Simulation summary

Task: estimate the DFT-PBEsol result for Na2CN2 [C2/m].
Answer: energy of formation -0.50 eV/atom

Task: estimate the DFT-r2SCAN result for SnPbGe2 [Pmc21] (+1.6% biaxial strain in the (001) plane).
Answer: volume 31.1 Å³/atom

Task: estimate the DFT-r2SCAN result for Ag$_2$HgGeSSe$_3$ [Cm] (remark: doubtful: the gap is so narrow that the bands may be inverted).
Answer: mean electron mass 0.06 m_e

Q: What does DFT-PBEsol give for Ti8Hg [I4/mmm]?
A: The energy of formation is -0.04 eV/atom.

Task: estimate the DFT-PBEsol result for Au2SbTe [Amm2].
Answer: density of states within about 0.2 eV of the Fermi level 0.475 states/eV per atom, mean Fermi velocity 6.854 10⁵ m/s, shear modulus (Hill average) 16.32 GPa, Young's modulus (Hill average) 44.08 GPa, Drude plasma energy (mean over directions) 5.761 eV and resistivity times mean free path, ρλ (mean over directions) 12.79 10⁻¹⁶ Ω m²

Q: What does DFT-r2SCAN give for HfZrTa$_2$Ge$_2$ [I4mm] (uniaxial strain ∥ [110]: +0.5%)?
A: The volume is 18.5 Å³/atom.

Task: estimate the DFT-HSE06 result for InAl$_3$SbAs$_3$ [P3m1] ((10$\bar{1}$0)-plane biaxial strain: -3%).
Answer: lattice constant c 13.30 Å, density 4.543 g/cm³, mean distance to the nearest neighbour 2.461 Å, shortest distance from Al to its first shell of neighbours 2.417 Å, longest distance from Al to its first shell of neighbours 2.588 Å and strain normal to the (10-10) plane 2.102 %

Task: estimate the SCAN result for In2BN2P [Imm2].
Answer: calculated band gap 0.20 eV

Q: What does r2SCAN+D3(BJ) give for 2H-WS2 [P63/mmc] (-1.5% uniaxial strain along [1-100])?
A: The mean transverse strain is 0.278 %.

Q: What does DFT-PBEsol give for Sc3Au2Cu [P4/mmm]?
A: The bulk modulus is 110 GPa.

Q: What does mBJ give for CsRb$_2$Ir$_3$S$_6$ [Cm]?
A: The calculated smallest direct gap is 2.091 eV.

Task: estimate the PET-OMat-S (machine-learned potential) result for Ta$_2$TiNb$_3$ [R$\bar{3}$m].
Answer: lowest optical phonon at the zone centre (negative if imaginary) 86.72 cm⁻¹

Q: What does optPBE-vdW give for Mo$_4$Ir$_3$Pt [Cmm2]?
A: The density of states within about 0.2 eV of the Fermi level is 0.598 states/eV per atom.

Q: What does DFT-PBEsol give for CsTlCu$_2$Br$_3$Cl [P1]?
A: The energy of formation is -0.87 eV/atom.

Task: estimate the DFT-HSE06 result for MgCd$_3$S$_4$ [C2/m].
Answer: calculated smallest direct gap 1.761 eV

Task: estimate the MS1 result for ScTiAl$_4$ [F$\bar{4}$3m].
Answer: volume 17.1 Å³/atom

Q: What does DFT-PBEsol give for scheelite-type YVO$_4$ ((100)-plane biaxial strain: -1%) (remark: without LO-TO splitting)?
A: The top optical phonon is 839 cm-1.
Experimentally, unstrained YVO4 (I41/a) has a highest zone-centre phonon of 829 cm⁻¹ (Raman).

Q: What does MACE-MPA-0 (machine-learned potential) give for Ba$_6$SnGeO$_2$ [Fm$\bar{3}$m]?
A: The bulk modulus is 42 GPa.

Q: What does SCAN0 give for cubic BaF2 [Fm-3m] (started as C2/m)?
A: The calculated smallest direct gap is 9.880 eV.
Experimentally, BaF2 (Fm-3m) has a smallest direct gap of 11.0 eV (far-UV reflectance).

Q: What does PET-OMat-S (machine-learned potential) give for RhNiZn$_2$ [Fm$\bar{3}$m]?
A: The energy of formation is -0.33 eV/atom.

Q: What does DFT-PBEsol give for Al$_5$PSb$_4$ [I$\bar{4}$] (remark: doubtful)?
A: The mean electron mass is 0.33 m_e.

Q: What does DFT-HSE06 give for LaYOs$_2$Ge$_2$Si$_4$ [Amm2]?
A: The lowest optical phonon at the zone centre (negative if imaginary) is 92.99 cm⁻¹.

Q: What does DFT-PBEsol give for CsHF$_2$ [R$\bar{3}$m]?
A: The energy of formation is -2.32 eV/atom.
When CsHF2 (I4/mcm) is measured, the formation enthalpy is -923.8 kJ/mol (single crystal, 298 K).

Task: estimate the MACE-MPA-0 (machine-learned potential) result for ZrTiNi$_2$Ge$_4$ [P4mm] (remark: without LO-TO splitting).
Answer: top optical phonon 260 cm-1

Task: estimate the DFT-r2SCAN result for Ba2TlNbO6 [Fm-3m].
Answer: lowest optical phonon at the zone centre (negative if imaginary) -90.83 cm⁻¹

Q: What does DFT-PBEsol give for Li$_2$SnGeSe$_3$S [Cm]?
A: The volume is 22.8 Å³/atom.

Q: What does DFT-PBEsol give for K3HCl2 [P-3m1]?
A: The elastic constant C33 is 26.52 GPa, the elastic constant C44 is 12.55 GPa, the Poisson's ratio (Hill average) is 0.259, the longitudinal speed of sound in a polycrystal is 3.906 km/s, the transverse speed of sound in a polycrystal is 2.227 km/s and the elastic Debye temperature is 243.0 K.

Task: estimate the DFT-PBEsol result for TaGeSi [Cmmm].
Answer: electron-phonon coupling constant λ 0.273 and electrons' mean free path at 300 K 13.63 nm

Q: What does PBEsol+SOC give for VCr$_3$Se$_3$S$_3$ [P1] (remark: not the ground state)?
A: The net moment is 1.10 μB/atom.

Q: What does DFT-r2SCAN give for Cu$_2$ZnGeSe$_2$S$_2$ [C2]?
A: The density is 5.038 g/cm³, the mean distance to the nearest neighbour is 2.309 Å, the lattice constant a is 12.16 Å, the lattice constant b is 5.419 Å, the lattice constant c is 5.433 Å and the β of the conventional cell is 116.2 °.

Task: estimate the DFT (LDA) result for MgZn$_3$Se$_4$ [P$\bar{4}$3m].
Answer: mean electron mass 0.11 m_e

Q: What does BLYP give for RuCuP [F$\bar{4}$3m]?
A: The bulk modulus is 149 GPa.